Computed values

Within HSE06@PBE, Zn2SSe (space group P3m1) is found to have a calculated band gap of 2.61 eV.
Within PBEsol, Fe2 Ni3 Pt3 (space group No. 99) is found to have a net magnetic moment of 1.14 μB per atom.
Within r²SCAN, a 2D slab of carbon (ε$_{biax}$ = +1% in plane) is found to have a mean distance to the nearest neighbour of 1.433 Å, a height between the outermost atoms of 0.000 Å, a shortest distance from C to its first shell of neighbours of 1.433 Å and a longest distance from C to its first shell of neighbours of 1.433 Å.
Cu2 In1 O4 Sc1 (space group No. 162) (+1.5% axial strain in the [0001] direction) was studied in PBE, where its calculated band gap equals 1.11 eV.
B1 lead selenide was studied in r²SCAN, where its melting point equals 1290 K. When PbSe (Fm-3m) is measured, the melting point is 1065 °C, or 1338 K (congruent, liquidus maximum at 50.005 at.% Se).
Co3 Ge2 Nb3 Si1 (space group No. 189) ((10-10) in-plane biaxial strain of -1%) was studied in PBE, where its net magnetic moment equals 0.18 μB per atom.
Al1 Ba1 Ga1 Te4 (space group No. 23) was studied in PBE, where its formation energy equals -0.84 eV per atom.
Br1 Cd2 Cl1 Mg2 P2 (space group No. 5) (+0.5% axial strain in the [010] direction) was studied in HSE06@PBE, where its calculated band gap equals 2.40 eV.
Within PBE+D3, Cd1 Se6 Zn5 (space group No. 156) (same cell size and shape as CdZn$_5$S$_6$) is found to have a calculated smallest direct gap of 1.372 eV. Experimentally, unstrained Cd1 Se6 Zn5 (alloy, F-43m) has a band gap of 2.43 eV (295 K, free-exciton photoluminescence).
Within r²SCAN, Ba1 Cl2 F2 Sr1 (space group No. 74) (+1.5% axial strain along [001] at fixed cross-section) is found to have a mean electron effective mass of 0.57 electron masses.
O2 Pb1 S1 Ti1 (space group No. 123) was studied in LDA (remark: without LO-TO splitting), where its highest zone-center phonon frequency equals 397 cm⁻¹.
A 2D slab of Sc2 Se2 Te1 (ε$_{biax}$ = +3.6% in plane) was studied in PBEsol (remark: without LO-TO splitting), where its highest zone-center phonon frequency equals 251 cm⁻¹.
Within PBEsol, a 2D slab of Mo1 Te4 W1 (uniaxially strained in-plane by +1.5%, normal to a shortest lattice vector) is found to have a transverse strain in the plane of -0.261 %.
Within r²SCAN, WO2 (space group I41/amd) is found to have a volume of 10.8 Å³ per atom. When WO2 (P21/c) is measured, the volume is 11.09 Å³/atom (diffraction).
thallium hexachlorostannate (space group No. 225) ((001) in-plane biaxial strain of -3.6%) was studied in GW (G0W0 from PBE), where its calculated band gap equals 4.13 eV.
Within PBE+D3(BJ), vanadyl arsenate (space group No. 2) ((001) in-plane biaxial strain of +3%) (remark: doubtful) is found to have a mean electron effective mass of 5.10 electron masses.
B2 TiCu (space group No. 221) was studied in LDA (remark: doubtful: it includes the strain energy of another functional's geometry), where its energy relative to the C2/m structure equals -67.79 meV/atom.
Within rev-vdW-DF2, InBNP (space group P3m1) is found to have a density of states within about 0.2 eV of the Fermi level of 0.204 states/eV per atom and a mean Fermi velocity of 10.13 10⁵ m/s.
Within HSE06@PBE, Mg1 O6 Sn2 Zn1 (space group No. 146) ((0001) in-plane biaxial strain of +2%) is found to have a calculated smallest direct gap of 3.657 eV.
Mo3 S6 Se2 Ta1 (space group No. 156) ((0001) in-plane biaxial strain of -1.5%) was studied in GFN1-xTB (tight binding) (remark: doubtful: it relaxed to a cell whose proportions differ from the given one's by over 8%), where its calculated band gap equals 0.00 eV.
Ag3 Al1 Na1 (space group No. 191) was studied in PET-MAD-S 1.6 (machine-learned potential), where its lowest optical phonon at the zone centre (negative if imaginary) equals 55.97 cm⁻¹.
Ge1 Si7 (space group No. 160) was studied in PET-OMat-S (machine-learned potential), where its volume equals 20.8 Å³ per atom.
Ba3ZrTi2O9 (space group P4/mmm) (+3% shear strain between [110] and [001]) was studied in HSE06, where its calculated band gap equals 3.17 eV.
alpha-lithium aluminum oxide (space group No. 166) was studied in SevenNet-l3i5 (machine-learned potential), where its shear modulus (Hill average) equals 90.68 GPa, its Young's modulus (Hill average) equals 224.1 GPa, its elastic constant C11 equals 368.0 GPa, its elastic constant C12 equals 96.60 GPa, its elastic constant C13 equals 35.73 GPa and its elastic constant C33 equals 242.7 GPa.
Ge1 Ni2 Si1 (space group No. 6) was studied in PBE, where its formation energy equals -0.32 eV per atom.
C2 Ta1 V1 (space group No. 166) was studied in PBEsol, where its volume equals 9.9 Å³ per atom.
Within LDA, Ga2 In2 Se1 Te3 (space group No. 42) (remark: without LO-TO splitting) is found to have a highest zone-center phonon frequency of 250 cm⁻¹.
Within AM05, calcium chloride (space group No. 225) (same cell size and shape as SrCl$_2$) is found to have a calculated band gap of 4.92 eV. Measurements on unstrained CaCl2 (Pnnm) find a band gap of 10.5 eV (single crystal, XPS and quantum yield).
Hf1 Li2 Mo1 O4 (space group No. 187) was studied in SevenNet-l3i5 (machine-learned potential) (remark: without LO-TO splitting), where its highest zone-center phonon frequency equals 662 cm⁻¹.
Br3 I1 Mg2 (space group No. 156) (-1.5% axial strain in the [11-20] direction) was studied in PBE+D3(BJ), where its energy relative to the unstrained cell equals 1.144 meV/atom and its uniaxial stress, positive in tension equals -0.832 GPa.
Within GW (G0W0 from PBEsol), Al1 I1 Mg1 Se2 (space group No. 10) (+3.6% shear, axes [001] and [010]) is found to have a calculated smallest direct gap of 2.447 eV.
Within r²SCAN, Si2 Ta1 Zr1 (space group No. 166) is found to have a density of states within about 0.2 eV of the Fermi level of 0.535 states/eV per atom and a mean Fermi velocity of 4.579 10⁵ m/s.